Computed values

Lu2IrNi3 [R-3m] by hybrid DFT (HSE06) → volume 15 Å³/atom
Pd [Fm-3m], +2.4% uniaxial strain along [110] by GFN1-xTB (tight binding) → volume 16 Å³/atom [expt.: unstrained Pd (Fm-3m): volume = 14.75 Å³/atom (diffraction)]
Ta2W2Co [I4/mmm] by DFT (r2SCAN) (remark: not the ground state) → volume 16 Å³/atom
tetragonal BeZnSnPbAs4 [I-4, no. 82] by HSE12 → volume 24 Å³/atom
WZ GaAs by DFT (LDA) → volume 22 Å³/atom [expt.: GaAs (F-43m): volume = 22.59 Å³/atom (diffraction)]
rhombohedral Ag5Sn [R32, no. 155] by PET-OMAD-S (machine-learned potential) → volume 18 Å³/atom
tetragonal WMo5Al2 [P-4m2, no. 115] by DFT (PBEsol) → volume 15 Å³/atom
cubic Cs2LiTlCl6 [Fm-3m, no. 225] by DFT (PBEsol) → volume 28 Å³/atom